{"compound": "Pt₅S₃Se₅Te₂", "space_group": "P3m1", "system": "-2% biaxial strain in the (0001) plane", "method": "rVV10", "remark": "without LO-TO splitting", "highest zone-center phonon frequency [cm⁻¹]": 292}
{"compound": "SnGeSi₂O₈", "space_group": "Cmm2", "method": "DFT-HSE06", "computed band gap [eV]": 4.65}
{"compound": "K₄NaLi₃S₂Se₂", "space_group": "Fmm2", "method": "DFT (LDA)", "formation energy [eV per atom]": -1.27}
{"compound": "AlB₃N₄", "space_group": "P4̄m2", "system": "+1.2% biaxial strain in the (001) plane", "method": "DFT-HSE06", "computed smallest direct gap [eV]": 4.786}
{"compound": "Mn₂FeSi", "space_group": "Pmmm", "method": "PET-OMat-S (machine-learned potential)", "lowest optical phonon at the zone centre (negative if imaginary) [cm⁻¹]": 159.6}
{"compound": "In4PAsSb2", "space_group": "Pmm2", "system": "at 1.5 GPa", "method": "DFT-PBEsol", "computed band gap [eV]": 0.00}
{"compound": "Rb₂PdH₆", "space_group": "Fm3̄m", "system": "-0.8% uniaxial strain along [110]", "method": "DFT-HSE06", "computed smallest direct gap [eV]": 4.487}
{"compound": "Al3AsSb2", "space_group": "P3m1", "system": "at 1 GPa", "method": "TPSS", "volume [Å³ per atom]": 27.2}
{"compound": "BaPtNiAs₂", "space_group": "I4̄m2", "method": "r²SCAN+rVV10", "computed band gap [eV]": 0.00}
{"compound": "SrCaSn₂O₆", "space_group": "Imm2", "method": "SCAN", "remark": "doubtful: it includes the strain energy of another functional's geometry", "formation energy [eV per atom]": -2.53}
{"compound": "ordered AlSb₀.₂₅P₀.₇₅", "space_group": "P2₁", "method": "DFT-PBEsol", "remark": "without LO-TO splitting", "highest zone-center phonon frequency [cm⁻¹]": 427}
{"compound": "SrMoSe₄", "space_group": "I4₁/a", "method": "DFT-PBEsol", "computed smallest direct gap [eV]": 0.292}
{"compound": "ilmenite-type magnesium metagermanate", "system": "-2% uniaxial strain along [0001]", "lab value": "unstrained MgGeO3 (Pbca): optical gap 5.68 eV (polycrystal, 295 K, diffuse reflectance)", "method": "r²SCAN+D3(BJ)", "computed smallest direct gap [eV]": 4.999}
{"compound": "CoIr₃Sb₄Te₄", "space_group": "R3", "method": "vdW-DF3-opt1", "computed band gap [eV]": 0.52}
{"compound": "B₂AsSb", "space_group": "R3m", "method": "DFT-r2SCAN", "volume [Å³ per atom]": 16.0}
{"compound": "TiMo3CN3", "space_group": "P3m1", "method": "PBEsol+DMFT", "largest lasting moment of a d shell in the paramagnet [μB]": 0.160, "largest instantaneous moment of a d shell [μB]": 1.698, "mass enhancement of the quasiparticles": 1.161}
{"compound": "Y₃N₂", "space_group": "P3̄m1", "method": "mBEEF", "density of states within about 0.2 eV of the Fermi level [states/eV per atom]": 0.296}
{"compound": "SrMg₂H₆", "space_group": "P3̄1m", "system": "-1.5% biaxial strain in the (11-20) plane", "method": "PET-MAD-S 1.6 (machine-learned potential)", "volume [Å³ per atom]": 12.7}
{"compound": "NaZnAs", "space_group": "P6̄m2", "method": "WC", "density of states within about 0.2 eV of the Fermi level [states/eV per atom]": 0.025}
{"compound": "niobium arsenide", "space_group": "P4/nmm", "lab value": "NbAs (body-centred tetragonal, non-centrosymmetric (C4v), I41md): highest zone-centre phonon 275 cm⁻¹ (single crystal, 300 K, Raman spectroscopy)", "method": "DFT-PBEsol", "remark": "without LO-TO splitting", "highest zone-center phonon frequency [cm⁻¹]": 238}
{"compound": "NaLiMgS₂", "space_group": "P3m1", "method": "LDA+SOC", "computed band gap [eV]": 2.63}
{"compound": "Li₂AgBiI₆", "space_group": "R3", "method": "DFT-HSE06", "computed band gap [eV]": 3.40}
{"compound": "lithium hexafluorohafnate", "space_group": "P3̄1m", "method": "r²SCAN-L", "formation energy [eV per atom]": -3.60}
{"compound": "Li₂SrPbAs₂", "space_group": "P3̄m1", "method": "TASK", "mean electron effective mass [electron masses]": 0.23}